AlSbO4 [C2/m]; HSE06; mean atomic volume 11.7 Å³/atom
tetragonal AcOSbSe2 [P4/nmm]; LDA; mean atomic volume 23.9 Å³/atom
triclinic Co3O12Te4Zn [P-1]; r2SCAN (remark: not the ground state); mean atomic volume 12.1 Å³/atom
tetragonal FeMn2Ni2Pd [P4mm]; r2SCAN; mean atomic volume 12.9 Å³/atom
Ca3FeN3 [Cmcm]; PBEsol; mean atomic volume 14.7 Å³/atom
Rb2MgFeH6 [P-3m1]; r2SCAN; mean atomic volume 14.9 Å³/atom
tetragonal Nb4Si3W [I4/mcm]; PBEsol; mean atomic volume 15.4 Å³/atom
tetragonal ordered TaW0.5Mo0.5 [P4/mmm]; r2SCAN; mean atomic volume 16.8 Å³/atom
tetragonal MoTa [I4/mmm]; r2SCAN; mean atomic volume 16.7 Å³/atom
cubic BiCs2F6 [Fm-3m]; PET-MAD-S 1.6 (machine-learned potential); mean atomic volume 22.5 Å³/atom
hexagonal Ir [P6_3/mmc]; r2SCAN; mean atomic volume 14.2 Å³/atom [measured: Ir (Fm-3m): volume = 14.15 Å³/atom (diffraction)]
KTiO6I [P312]; SevenNet-l3i5 (machine-learned potential); mean atomic volume 15.7 Å³/atom